[DFT-PBEsol] fluorite-type Al2Cu, initial structure: I4/mmm: calculated density = 4.130 g/cc, mean nearest-neighbour (NN) spacing = 2.485 Å, unit-cell edge length a = 5.739 Å, shortest interatomic distance involving Cu = 2.485 Å; vs experiment: Al2Cu (θ, I4/mcm): density = 4.36 g/cm³
[DFT-PBE] Al3Ni3YZr2 (Imm2): calculated density = 5.823 g/cc, mean nearest-neighbour (NN) spacing = 2.601 Å, unit-cell edge length a = 7.130 Å, unit cell dimension b = 12.09 Å, c lattice constant = 6.992 Å
[DFT-PBEsol] CrNb3Se6 (P6322): calculated density = 6.967 g/cc, mean nearest-neighbour (NN) spacing = 2.517 Å, unit-cell edge length a = 5.955 Å, c lattice constant = 12.49 Å, mean distance between the chromium site and the 6 closest atoms = 2.489 Å; vs experiment: a = 5.976, c = 12.567 Å (powder X-ray diffraction)
[PBE+D3(BJ)] AuGaTe2 (P-6m2): calculated density = 6.932 g/cc, mean nearest-neighbour (NN) spacing = 2.724 Å, unit-cell edge length a = 4.595 Å, c lattice constant = 20.51 Å, average distance from the Te site to its first coordination shell = 2.758 Å
[DFT-PBEsol] ordered GeSe0.5Te0.5 (R-3m): calculated density = 6.202 g/cc, mean nearest-neighbour (NN) spacing = 2.836 Å, unit-cell edge length a = 4.059 Å, c lattice constant = 19.81 Å, mean distance between the germanium site and the 6 closest atoms = 2.868 Å
[DFT-PBEsol] CaF2-type nickel disilicide, under uniaxial strain of -1% in the [001] direction: calculated density = 4.886 g/cc, mean nearest-neighbour (NN) spacing = 2.332 Å, d_min(Si–first shell) = 2.332 Å, largest Si–ligand distance in the first coordination shell = 2.332 Å, mean ε_trans = 0.416 %; vs experiment: unstrained NiSi2 (Fm-3m): density = 4.83 g/cm³
[DFT-PBEsol] AuCu2PtZn4 (Pmmm): calculated density = 11.94 g/cc, mean nearest-neighbour (NN) spacing = 2.612 Å, unit cell dimension b = 5.518 Å, c lattice constant = 5.549 Å, mean distance between the platinum site and the 12 closest atoms = 2.700 Å
[DFT-PBE] spinel CdCr2Se4 (Fd-3m): calculated density = 5.511 g/cc, mean nearest-neighbour (NN) spacing = 2.571 Å, unit-cell edge length a = 10.87 Å, mean distance between the cadmium site and the 4 closest atoms = 2.648 Å; vs experiment: density = 5.675 g/cm³ (spinel, 298 K), a = 10.745 Å (spinel)
[DFT-r2SCAN] InLuO7Si2 (C2): calculated density = 5.642 g/cc, mean nearest-neighbour (NN) spacing = 1.725 Å, unit-cell edge length a = 6.706 Å, unit cell dimension b = 8.725 Å, c lattice constant = 4.712 Å, conventional-cell β = 102.1 degrees
[DFT-r2SCAN] caesium silver antimony bromide double perovskite, under biaxial strain of -2% in the (001) plane: calculated density = 4.680 g/cc, mean nearest-neighbour (NN) spacing = 2.983 Å, d_min(Ag–first shell) = 2.731 Å, largest Ag–ligand distance in the first coordination shell = 2.900 Å, ε⊥ (normal to the (001) plane) = 1.666 %
[DFT-PBEsol] Al3PSb2 (P3m1): calculated density = 3.757 g/cc, mean nearest-neighbour (NN) spacing = 2.516 Å, unit-cell edge length a = 4.193 Å, c lattice constant = 10.32 Å, mean distance between the aluminum site and the 4 closest atoms = 2.575 Å
[DFT-PBEsol] ordered AlSb0.5P0.5 (R3m): calculated density = 3.484 g/cc, mean nearest-neighbour (NN) spacing = 2.450 Å, unit-cell edge length a = 4.106 Å, c lattice constant = 20.24 Å, mean distance between the antimony site and the 4 closest atoms = 2.607 Å
[DFT-PBEsol] AgCuSn2 (Pmm2): calculated density = 8.146 g/cc, mean nearest-neighbour (NN) spacing = 2.743 Å, unit-cell edge length a = 3.199 Å, unit cell dimension b = 4.224 Å, c lattice constant = 6.169 Å, mean distance between the tin site and the 12 closest atoms = 3.158 Å
[DFT-PBE] Zr2WC3 (I4/mmm): calculated density = 9.290 g/cc, mean nearest-neighbour (NN) spacing = 2.225 Å, unit-cell edge length a = 3.243 Å, c lattice constant = 13.68 Å, mean distance between the zirconium site and the 6 closest atoms = 2.303 Å
[DFT-PBEsol] AgBr2In (R3m): calculated density = 4.503 g/cc, mean nearest-neighbour (NN) spacing = 2.755 Å, unit-cell edge length a = 4.358 Å, c lattice constant = 25.73 Å, mean distance between the indium site and the 4 closest atoms = 3.121 Å
[PBE+D3(BJ)] ReMoSe4 (P-3m1): calculated density = 8.517 g/cc, mean nearest-neighbour (NN) spacing = 2.522 Å, unit-cell edge length a = 3.266 Å, c lattice constant = 25.24 Å, mean distance between the rhenium site and the 6 closest atoms = 2.523 Å
[DFT-r2SCAN] ordered Ge0.875Sn0.125 (Pmn21): calculated density = 5.351 g/cc, mean nearest-neighbour (NN) spacing = 2.482 Å, unit-cell edge length a = 4.084 Å, unit cell dimension b = 13.47 Å, c lattice constant = 7.075 Å, mean distance between the tin site and the 4 closest atoms = 2.595 Å
[DFT-PBE] Ge2MgO6Te (Fm-3m): calculated density = 5.376 g/cc, mean nearest-neighbour (NN) spacing = 2.100 Å, unit-cell edge length a = 7.861 Å, mean distance between the germanium site and the 12 closest atoms = 2.780 Å
[DFT-r2SCAN] Cd2Se3Zn (Imm2): calculated density = 5.475 g/cc, mean nearest-neighbour (NN) spacing = 2.522 Å, unit-cell edge length a = 4.203 Å, unit cell dimension b = 12.67 Å, c lattice constant = 6.003 Å, mean distance between the selenium site and the 4 closest atoms = 2.590 Å
[DFT-PBEsol] O6WYbZr (P4mm): calculated density = 7.387 g/cc, unit-cell edge length a = 3.885 Å, c lattice constant = 8.102 Å, mean distance between the zirconium site and the 6 closest atoms = 2.080 Å
[DFT-PBEsol] Cu2CoSnS4 (Fmm2): calculated density = 4.827 g/cc, mean nearest-neighbour (NN) spacing = 2.251 Å, unit-cell edge length a = 7.526 Å, unit cell dimension b = 7.559 Å, c lattice constant = 10.47 Å, mean distance between the cobalt site and the 4 closest atoms = 2.204 Å; vs experiment: Cu2CoSnS4 (tetragonal, I-42m): density = 4.577 g/cm³ (calculated from lattice parameters, X-ray)
[DFT-PBEsol] Al2RuFeO6 (R3) (remark: doubtful): calculated density = 5.445 g/cc, mean nearest-neighbour (NN) spacing = 1.895 Å, unit-cell edge length a = 4.932 Å, c lattice constant = 13.33 Å, mean distance between the aluminum site and the 6 closest atoms = 1.933 Å
[DFT-PBEsol] HfO6Pb2Sn (P4/mmm): calculated density = 9.792 g/cc, mean nearest-neighbour (NN) spacing = 2.207 Å, unit-cell edge length a = 4.103 Å, c lattice constant = 8.133 Å, mean distance between the lead site and the 12 closest atoms = 2.893 Å
[DFT-PBE] SiC (P3m1): calculated density = 3.052 g/cc, mean nearest-neighbour (NN) spacing = 1.807 Å, unit-cell edge length a = 3.099 Å, c lattice constant = 7.869 Å, mean distance between the carbon site and the 4 closest atoms = 1.857 Å; vs experiment: SiC (α, P63mc): density = 3190 kg/m³ (ceramic)